First-principles data

Be2ZnCdS4 (#6) by DFT (PBEsol) (remark: without LO-TO splitting) -> highest zone-center phonon frequency 580 cm⁻¹
Ta2CoAl3 (#166), uniaxial [11-20] strain of +0.5% by SevenNet-l3i5 (machine-learned potential) (remark: without LO-TO splitting) -> highest zone-center phonon frequency 589 cm⁻¹
orthorhombic CsPbBr3 (#62), uniaxial [001] strain of +1.6% by DFT (PBEsol) (remark: without LO-TO splitting) -> highest zone-center phonon frequency 144 cm⁻¹
TaS (#194) by BLYP (remark: without LO-TO splitting) -> highest zone-center phonon frequency 339 cm⁻¹
ordered Ga0.4Al0.6P (#119), lattice fixed to that of Ga2Al3As5 by r2SCAN meta-GGA (remark: without LO-TO splitting) -> highest zone-center phonon frequency 431 cm⁻¹
tetragonal ZrO2, P = 15 GPa by DFT (PBEsol) (remark: without LO-TO splitting) -> highest zone-center phonon frequency 705 cm⁻¹ [lab value: ZrO2 (tetragonal, P42/nmc) at ambient pressure: highest zone-centre phonon 648 cm⁻¹ (powder, Raman spectroscopy)]
θ-Al2O3 (#12) by DFT (PBEsol) (remark: without LO-TO splitting) -> highest zone-center phonon frequency 816 cm⁻¹ [lab value: Al2O3 (corundum, R-3c): highest zone-centre phonon 751 cm⁻¹ (ceramic, Raman backscattering)]
InGaPSb (#25), uniaxial [100] strain of +1.5% by DFT (PBEsol) (remark: without LO-TO splitting) -> highest zone-center phonon frequency 304 cm⁻¹